GW (G₀W₀@r2SCAN) gives α-germanium monoselenide in Pnma, No. 62 (-1.5% uniaxial strain along [010]) a calculated smallest direct gap of 1.246 eV. In the lab, unstrained GeSe (orthorhombic layered, Pnma) shows a smallest direct gap of 1.21 eV (300 K, photoreflectance).